perovskite-type ErRh3B: calculated and measured properties

### Volume
| source | value | notes |
|---|---|---|
| r2SCAN | 14.32 Å³/atom | calculated |
| measured | 14.34 Å³/atom | diffraction |